Q: What does r2SCAN meta-GGA give for CaAgPb [Pnma]?
A: The volume is 25.9 Å³ per atom.

Q: What does r2SCAN meta-GGA give for FeSi-type OsSi [P213]?
A: The volume is 13.5 Å³ per atom.
As measured, OsSi (P213) has a volume of 13.22 Å³/atom (diffraction).

Q: What does r2SCAN meta-GGA give for PdIn3 [Cmcm]?
A: The volume is 21.7 Å³ per atom.

Q: What does r2SCAN meta-GGA give for RbTiCuAs2 [I-4m2]?
A: The volume is 24.1 Å³ per atom.

Task: estimate the r2SCAN+U result for KMn4NCl6 [Pm].
Answer: volume 24.7 Å³ per atom

Task: estimate the r2SCAN+rVV10 result for MgZrNiCd [F-43m].
Answer: volume 16.8 Å³ per atom

Q: What does r2SCAN meta-GGA give for tungsten dioxide (WO2) [Pmn21]?
A: The volume is 11.0 Å³ per atom.
As measured, WO2 (P21/c) has a volume of 11.09 Å³/atom (diffraction).

Task: estimate the r2SCAN meta-GGA result for Mn2FeZn [Cmmm].
Answer: volume 13.5 Å³ per atom

Q: What does DFT (PBE) give for NaLi2 [P6/mmm]?
A: The volume is 25.8 Å³ per atom.

Task: estimate the r2SCAN+D4 result for (SOBr2)(SO2Cl2) [P1].
Answer: volume 24.9 Å³ per atom

Q: What does r2SCAN meta-GGA give for Ra2TaMoO6 [Fm-3m]?
A: The volume is 14.3 Å³ per atom.

Q: What does r2SCAN+U give for Cs2NaVF6 [R-3m]?
A: The volume is 17.2 Å³ per atom.